{"compound": "TiO2", "space_group": "P42/nmc", "method": "r²SCAN", "volume [Å³ per atom]": 10, "experimental value": "TiO2 (P42/mnm): volume = 10.41 Å³/atom (diffraction)"}
{"compound": "CoCu3", "space_group": "Cmmm", "system": "+1.5% biaxial strain in the (001) plane", "method": "MEAM (force field)", "volume [Å³ per atom]": 12}
{"compound": "Nb", "space_group": "Im-3m", "system": "+0.75% biaxial strain in the (001) plane", "method": "PBE", "volume [Å³ per atom]": 18, "experimental value": "unstrained Nb (Im-3m): volume = 18.07 Å³/atom (diffraction)"}
{"compound": "monoclinic ordered Ta0.25Nb0.75N", "space_group": "No. 6", "method": "PET-OMat-S (machine-learned potential)", "volume [Å³ per atom]": 13}